Simulation summary

Crystal	Symmetry	Case	experiment	Theory	Result
La₂SiO₄Se	Pbcm	-	-	DD-r²SCANH with spin-orbit coupling	theoretical bandgap 4.44 eV
Fe₃ZrGe₂	P6₃/mmc	(0001) facet	-	RPBE	oxygen adsorption energy calculated with the RPBE functional -2.43 eV; carbon adsorption energy calculated with the RPBE functional 1.85 eV; difference in energy of adsorption (C minus O) at the GGA-RPBE level 4.29 eV
KSbP2S6	P21	(10-1) surface	-	r2SCAN	surface energy 0.10 J/m2
Fe₅MnGe₃	P3̄1m	-	-	r2SCAN	density 8.10 g/cc; E_compound − E_competing phases 106 meV per atom; crystal binding energy relative to isolated atoms 4.23 eV/atom; total DOS at the Fermi energy 0.60 per eV per atom
Ca4Ir6O19	I23	-	-	r2SCAN	relative mass loss Δm/m0 for the first O₂ release step 1.0 %
CaNb2O6	Fm-3m	-	-	G₀W₀@r²SCAN	theoretical Eg (G0W0) 3.00 eV
baddeleyite (ZrO₂)	-	calcium substitutional on zirconium (CaZr)	-	the study of a defect (r²SCAN, against HSE06's band edges)	ΔEf of the defect at midgap under optimal growth conditions for its formation 0.45 eV
Ta₄BTe₈	Pbam	(110) facet	-	r²SCAN+rVV10	workfunction 5.12 eV
Sm3InS6	Cmc21	(110) surface	-	r2SCAN	surface energy 0.59 J/m2
MoAl₂O₆	P4₂/mnm	-	-	HSE06 (on a learned potential's structures, which DFT didn't relax again where its forces were small, with any size correction from that potential's own relaxations, and in HSE06's lattice)	HSE06 migration energy for three-dimensional vacancy-mediated O diffusion 1.63 eV
In₃Se₄	R3̄m	-	In3Se4 (phase not stated): optical gap = 0.55 eV (approximate, self-doped n-type)	rev-vdW-DF2	theoretical bandgap 0.00 eV
Al17O21N3	P1	(010) surface	-	r2SCAN	surface energy 1.70 J/m2
MgCu₂PbSe₄	I4̄	-	-	r2SCAN	minimum anti-site pair energy -0.04 eV
ZnMg₃Se₄	P4̄3m	-	-	r²SCAN+rVV10	maximum eigenvalue of the hole effective-mass tensor 1.13 mₑ; vertical energy spacing from the valence band edge to the next band below 0.00 eV; smallest separation ΔE_min to the next band for near-edge hole states 0.00 eV; depth of the highest opposite-spin valence state below the valence band maximum 0.00 eV
W₄LaO₁₂	Im3̄m	-	-	r²SCAN+U	ΔHf -2.42 eV/atom
SnF₄	I4/mmm	-	volume = 13.01 Å³/atom (diffraction)	r2SCAN	atomic volume 13.1 Å^3/atom